| compound | space group | system | functional | remark | result | experiment |
|---|---|---|---|---|---|---|
| TiGeO4 | Cmmm | -1.5% uniaxial strain along [001] | GGA-PBEsol | - | cell volume per atom 9.9 Å^3/atom | - |
| AlZrSc$_2$N | P4/mmm, #123 | - | HSE | - | DOS near E$_F$ (about ±0.2 eV) 0.412 states/eV per atom | - |
| NiAs-type aluminium arsenide | - | - | r²SCAN | - | cell volume per atom 18.1 Å^3/atom | AlAs (F-43m): volume = 22.67 Å³/atom (diffraction) |
| NbTi$_3$CN$_3$ | P4/mmm, #123 | - | GGA-PBEsol | - | elastic tensor component C$_{33}$ 662.5 GPa; elastic tensor component C$_{44}$ 170.5 GPa; Hill-averaged Poisson ratio 0.224; longitudinal wave speed c$_L$ in a polycrystal 9.675 km/s; transverse wave speed c$_T$ in a polycrystalline solid 5.768 km/s; Debye temperature from elastic constants 889.0 K | - |
| Al$_2$GaN$_3$ | I$\bar{4}$m2, #119 | -1% biaxial strain in the (001) plane | GGA-PBEsol | - | out-of-plane strain normal to (001) 1.097 % | - |
| L12 Pt3Sn | Pm-3m | +1% biaxial strain in the (001) plane | MS0 | - | calculated energy gap 0.00 eV | - |
| dibarium germanate | I4/mmm, #139 | +1% uniaxial strain along [001] | MACE-MPA-0 (machine-learned potential) | without LO-TO splitting | ω$_{max}$(Γ) 498 cm^-1 | - |
| HgTlCsS$_2$ | P2/c, #13 | - | r²SCAN | - | mean nearest-neighbour (NN) distance of cesium for a coordination number of 8 3.750 Å | - |
| InZnPtBa | R3m, #160 | -0.75% uniaxial strain along [0001] | r²SCAN | - | DOS near E$_F$ (about ±0.2 eV) 0.447 states/eV per atom; average electron speed at the Fermi level 5.107 10⁵ m/s; E$_{strain}$ 0.351 meV atom⁻¹; longitudinal stress in uniaxial tension (+) or compression (−) -0.445 GPa | - |
| Zr$_4$AsC$_2$S | P$\bar{6}$m2, #187 | - | AM05 | - | DOS near E$_F$ (about ±0.2 eV) 0.410 states/eV per atom | - |
| aurous sulfide | Pn$\bar{3}$m, #224 | at 4 GPa | GLLB-SC | doubtful: the result may have an error that comes from the set-up or the analysis | calculated energy gap 3.97 eV | - |
| La2W4Pb2SiGeC2 | I4mm | - | r²SCAN | - | crystal density 11.54 g cm⁻³; mean nearest-neighbor separation 2.412 Å; lattice parameter along the a axis 6.048 Å; lattice parameter c 12.21 Å; mean nearest-neighbour (NN) distance of germanium for a coordination number of 5 2.613 Å; mean nearest-neighbour (NN) distance of lead for a coordination number of 5 2.869 Å | - |